formula & space group & system & theory & average volume per atom [Å^3/atom] & experimental value \\
\hline
MoCo2 & Cmcm, orthorhombic & - & DFT (PBEsol) & 12 & - \\
Cs2Na2HfTe4 & C222, orthorhombic & - & r2SCAN+D3(BJ) & 43 & - \\
GaB2N2P & I-4m2, tetragonal & at 9 GPa & TM & 9 & - \\
NbTaWMo & Cmm2, orthorhombic & - & PET-OMat-S (machine-learned potential) & 17 & - \\
LaLi2InO4 & P-3m1, trigonal & - & DFT (PBEsol) & 16 & - \\
SrGaSb & P3m1, trigonal & - & AM05 & 29 & - \\
Cs2NaLiSe2 & P-4m2, tetragonal & - & DFT (PBEsol) & 30 & - \\
Sc3As2S & P-3m1, trigonal & (0001) in-plane biaxial strain of +2.4% & PET-OMAD-S (machine-learned potential) & 19 & - \\
ZrCo2P2 & P-3m1, trigonal & at 3 GPa & mBEEF & 13 & - \\
calcium iodide & P-62m, hexagonal & - & r2SCAN+D3(BJ)-ATM & 34 & - \\
Heusler ScCu2In & Fm-3m & - & DFT (r2SCAN) & 16 & volume 16.09 Å³/atom (diffraction) \\
Ga2SeTe2 & Imm2, orthorhombic & at 2 GPa & DFT (r2SCAN) & 28 & - \\